Simulation summary

Nb₂Ti₂CN₃ (I4/mmm) | PBE | theoretical VBM–CBM gap: 0.00 eV
In10SbP3As6 (P1) | RPBE | theoretical VBM–CBM gap: 0.00 eV
ZnSnO₃ (C2/m) | HSE06@PBE | theoretical VBM–CBM gap: 2.97 eV; vs experiment: ZnSnO3 (phase not stated): band gap = 3.5 eV (1e+20 carriers per cm³)
TiSnSe₄ (P2/m) | PBE+D3(BJ) | theoretical VBM–CBM gap: 0.00 eV
BiSeCl (Pnma), (001) surface plane, d_slab = 7.5 Å | PBE+D4 | theoretical VBM–CBM gap: 1.84 eV
α-GeSe | rev-vdW-DF2 | theoretical VBM–CBM gap: 0.66 eV; vs experiment: band gap = 1.08 eV (powder, optical reflectance)
AlTaO₄ (C2/m), (001) surface plane, d_slab = 18.4 Å | PBEsol | theoretical VBM–CBM gap: 3.84 eV
SrPbTe₂ (R3̄m) | HSE06@PBE | theoretical VBM–CBM gap: 2.06 eV
LiAgCl₂ (Pmmn) | PBE0@PBE | theoretical VBM–CBM gap: 4.48 eV
GaAlO3 (R3c) | PBEsol | theoretical VBM–CBM gap: 3.87 eV; vs experiment: GaAlO3 (alloy, R-3c): band gap = 6.45 eV (film, XPS energy-loss onset)
ordered Ga₀.₅Al₀.₅Sb (R3m), (112̄0) surface plane, d_slab = 4.4 Å | PBE | theoretical VBM–CBM gap: 1.15 eV
zinc-blende Si₀.₅Ge₀.₅, (110) surface plane, H-terminated 4.0 Å slab | PBE0@PBE | theoretical VBM–CBM gap: 3.61 eV; vs experiment: Si0.5Ge0.5 (alloy, amorphous): optical gap = 1.45 eV (film, hydrogenated a-Si,Ge:H, about 50 at.% Ge, glow discharge, Tauc plot)
α-quartz SiO₂, (0001) surface plane, d_slab = 7.3 Å | HSE06@PBE | theoretical VBM–CBM gap: 5.41 eV; vs experiment: bulk SiO2 (hexagonal, P3121): band gap = 8.9 eV (direct)
rock-salt BaTe (Fm3̄m), (110) surface plane, d_slab = 10.0 Å | HSE06 | theoretical VBM–CBM gap: 2.33 eV
tetragonal HfO₂ | PBE0 | theoretical VBM–CBM gap: 7.05 eV; vs experiment: HfO2 (phase not stated): band gap = 6.0 eV (gate oxide)
ordered Cd₀.₇₅Hg₀.₂₅Se₀.₂₅Te₀.₇₅ (Cm) | r2SCAN | theoretical VBM–CBM gap: 0.44 eV
ordered Si₀.₅Ge₀.₂₅Sn₀.₂₅ (R3m), (112̄0) surface plane, H-terminated 8.3 Å slab | PBE | theoretical VBM–CBM gap: 1.22 eV
LuOF (R3̄m), (0001) surface plane, d_slab = 6.2 Å | HSE06@PBE | theoretical VBM–CBM gap: 6.07 eV
ordered AlP₀.₂As₀.₈ (R3m), (112̄0) surface plane, d_slab = 4.0 Å | PBEsol | theoretical VBM–CBM gap: 1.91 eV
Mg₃SSeTe (P3m1) | r2SCAN | theoretical VBM–CBM gap: 2.04 eV
PdNiSi2 (Pmc21), (010) surface, 11.7 Å film | PBEsol | theoretical VBM–CBM gap: 0.00 eV
MgHg₂Te₃ (I4̄m2), (100) surface plane, d_slab = 6.9 Å | PBE | theoretical VBM–CBM gap: 1.04 eV
SnO₂ (P3₂21), (0001) surface plane, d_slab = 6.3 Å | PBE | theoretical VBM–CBM gap: 1.28 eV; vs experiment: bulk SnO2 (rutile, P42/mnm): band gap = 3.7 eV (0 K)
LiNbO₃ (C2/c), (001) surface plane, d_slab = 14.7 Å | PBEsol | theoretical VBM–CBM gap: 2.76 eV; vs experiment: bulk LiNbO3 (R3c): band gap = 4.0 eV (approximate)